DFT (PBE) gives Ta7WC6Si2 (Cm) (ε_[001] = -1.6%, uniaxial) a cell length a of 9.801 Å, a unit-cell parameter b of 4.462 Å, a lattice constant c of 10.19 Å, a theoretical density of 12.91 g/cc, a mean distance to the closest neighbouring atom of 2.144 Å and a minimum first-shell distance around Si of 2.114 Å.
DFT (PBEsol) gives hexagonal copper(II) sulphide a cell length a of 3.743 Å, a lattice constant c of 16.18 Å, a theoretical density of 4.851 g/cc and a mean distance to the closest neighbouring atom of 2.175 Å. In the lab, it shows a = 3.802, c = 16.43 Å (covellite) and a density of 4.76 g/cm³ (covellite, natural, 0.14% Fe, 0.11% insoluble).
DFT (PBEsol) predicts that scandium indium aluminum oxide (ScInAl2O6) (P-3m1) (ε_[11-20] = +2%, uniaxial) has a cell length a of 3.240 Å, a lattice constant c of 11.62 Å, a theoretical density of 4.803 g/cc, a mean distance to the closest neighbouring atom of 1.920 Å, a minimum first-shell distance around Al of 1.852 Å and a maximum first-shell bond length around aluminum of 1.888 Å.
DFT (PBE) gives clinopyroxene magnesium metagermanate (C2/c) (ε_[001] = +1.5%, uniaxial) a cell length a of 9.705 Å, a unit-cell parameter b of 9.011 Å, a lattice constant c of 5.306 Å, a theoretical density of 4.232 g/cc, a mean distance to the closest neighbouring atom of 1.823 Å and a minimum first-shell distance around O of 1.729 Å. When MgGeO3 (high clinopyroxene, C2/c) is measured, a = 9.59, b = 8.923, c = 5.155 Å (40 K, X-ray powder diffraction, on the paper's own axes). When unstrained MgGeO3 (ilmenite, R-3) is measured, the density is 4.97 g/cm³.
DFT (PBEsol) predicts that HgGeSe2 (Pmn21) (biaxially strained by +2.4% in the (001) plane) has a cell length a of 4.010 Å, a unit-cell parameter b of 4.669 Å, a lattice constant c of 10.41 Å, a theoretical density of 7.343 g/cc, a mean distance to the closest neighbouring atom of 2.483 Å and a minimum first-shell distance around Se of 2.408 Å.
DFT (PBE) predicts that Fe9Pt2Pd intermetallic (P4/mmm) has a cell length a of 3.738 Å, a lattice constant c of 11.15 Å, a theoretical density of 10.65 g/cc and a mean distance to the closest neighbouring atom of 2.633 Å.
DFT (PBE) gives WGeSi (I4mm) (ε_[110] = -2.4%, uniaxial) a cell length a of 3.251 Å, a lattice constant c of 8.126 Å, a theoretical density of 11.01 g/cc, a mean distance to the closest neighbouring atom of 2.622 Å, a minimum first-shell distance around Ge of 2.656 Å and a maximum first-shell bond length around germanium of 2.717 Å.
DFT (PBE) predicts that Pt7NiGeSi7 (Pm) (+1.2% uniaxial strain along [010]) has a cell length a of 8.182 Å, a unit-cell parameter b of 3.649 Å, a lattice constant c of 8.187 Å, a theoretical density of 11.53 g/cc, a mean distance to the closest neighbouring atom of 2.413 Å and a minimum first-shell distance around Si of 2.365 Å.
rev-vdW-DF2 predicts that AgBiNH (R3m) has a cell length a of 3.357 Å, a lattice constant c of 19.54 Å, a theoretical density of 8.670 g/cc and a mean distance to the closest neighbouring atom of 2.119 Å.
DFT (PBEsol) predicts that W2MoCo intermetallic (Fm-3m) (ε_[111] = -0.8%, uniaxial) has a cell length a of 6.116 Å, a theoretical density of 15.17 g/cc, a mean distance to the closest neighbouring atom of 2.629 Å, a minimum first-shell distance around Mo of 2.633 Å, a maximum first-shell bond length around molybdenum of 2.654 Å and a strain averaged over the two transverse directions of 0.237 %.
DFT (PBEsol) predicts that Cr2AlNbSe6 (R3) (-0.75% biaxial strain in the (0001) plane) has a cell length a of 6.308 Å, a lattice constant c of 16.94 Å, a theoretical density of 5.955 g/cc, a mean distance to the closest neighbouring atom of 2.489 Å, a minimum first-shell distance around Se of 2.468 Å and a maximum first-shell bond length around selenium of 2.630 Å.
DFT (PBEsol) gives rubidium gold copper oxide (Rb2AuCuO4) (Amm2) (remark: doubtful) a cell length a of 5.750 Å and a unit-cell parameter b of 4.818 Å.
DFT (PBE) gives tetragonal pentamolybdenum trisilicide (biaxially strained by +1% in the (001) plane) a cell length a of 9.784 Å, a lattice constant c of 4.880 Å, a theoretical density of 8.018 g/cc, a mean distance to the closest neighbouring atom of 2.531 Å, a minimum first-shell distance around Mo of 2.440 Å and a maximum first-shell bond length around molybdenum of 3.288 Å. Measurements on unstrained Mo5Si3 (W5Si3 type, I4/mcm) find a = 9.642, c = 4.905 Å. Measurements on unstrained Mo5Si3 (tetragonal, I4/mcm) find a density of 8.24 g/cm³.
DFT (PBE) predicts that DyFe6Ni4Si2 (Immm) has a cell length a of 4.766 Å, a unit-cell parameter b of 8.071 Å and a lattice constant c of 8.416 Å.
DFT (PBE) predicts that ordered Ga0.5Al0.5N (P3m1) (biaxially strained by -1.5% in the (0001) plane) has a cell length a of 3.125 Å, a lattice constant c of 5.183 Å, a theoretical density of 4.724 g/cc, a mean distance to the closest neighbouring atom of 1.911 Å, a minimum first-shell distance around Al of 1.902 Å and a maximum first-shell bond length around aluminum of 1.904 Å.
PBE+U gives calcium molybdenum chromium oxide (Ca4MoCr3O12) (P1) a cell length a of 6.663 Å, a unit-cell parameter b of 6.680 Å and a lattice constant c of 6.687 Å.
DFT (PBEsol) predicts that calcium cobalt zirconium oxide (CaCo2ZrO6) (R32) (at a pressure of 1.5 GPa) has a cell length a of 5.263 Å, a lattice constant c of 11.94 Å, a theoretical density of 6.005 g/cc, a mean distance to the closest neighbouring atom of 1.931 Å, a minimum first-shell distance around Co of 1.874 Å and a maximum first-shell bond length around cobalt of 1.902 Å.
DFT (LDA) predicts that YZn3PAs2 (P-6m2) has a cell length a of 4.392 Å, a lattice constant c of 10.30 Å, a theoretical density of 4.497 g/cc and a mean distance to the closest neighbouring atom of 2.368 Å.
DFT (PBEsol) predicts that InGaAl2P4 (Cm) (-3% biaxial strain in the (001) plane) has a cell length a of 12.66 Å, a unit-cell parameter b of 3.815 Å, a lattice constant c of 6.954 Å, a theoretical density of 3.624 g/cc, a mean distance to the closest neighbouring atom of 2.348 Å and a minimum first-shell distance around Ga of 2.313 Å.
PBE+D3(BJ) predicts that LiMnNBr (P-6m2) (at a pressure of 4 GPa) has a cell length a of 3.022 Å, a lattice constant c of 12.05 Å, a theoretical density of 5.427 g/cc, a mean distance to the closest neighbouring atom of 2.226 Å and a mean distance d_avg of the 6 nearest atoms from the Mn site of 2.323 Å.
DFT (PBEsol) predicts that Cd3Zn3STe5 (Cm) (biaxially strained by -1% in the (001) plane) has a cell length a of 22.41 Å, a unit-cell parameter b of 4.279 Å, a lattice constant c of 7.223 Å, a theoretical density of 5.771 g/cc, a mean distance to the closest neighbouring atom of 2.580 Å and a minimum first-shell distance around S of 2.432 Å.
DFT (PBEsol) predicts that Y2NiAlO6 (R-3) has a cell length a of 5.323 Å, a lattice constant c of 12.46 Å, a theoretical density of 5.857 g/cc, a mean distance to the closest neighbouring atom of 1.956 Å, a minimum first-shell distance around Y of 2.220 Å and a maximum first-shell bond length around yttrium of 2.220 Å.
PBE+D3(BJ) predicts that Ga4SeS3 (P3m1) (-2.4% uniaxial strain along [1-100]) has a cell length a of 3.590 Å, a lattice constant c of 15.65 Å, a theoretical density of 4.253 g/cc, a mean distance to the closest neighbouring atom of 2.370 Å, a minimum first-shell distance around Se of 2.433 Å and a maximum first-shell bond length around selenium of 2.443 Å.
DFT (PBEsol) predicts that LaNi3 (R-3m) (+1% uniaxial strain along [1-100]) has a cell length a of 4.997 Å, a lattice constant c of 24.58 Å, a theoretical density of 8.920 g/cc, a mean distance to the closest neighbouring atom of 2.551 Å, a minimum first-shell distance around Ni of 2.433 Å and a maximum first-shell bond length around nickel of 2.559 Å. Measurements on unstrained LaNi3 (R-3m) find a = 5.084, c = 25.106 Å.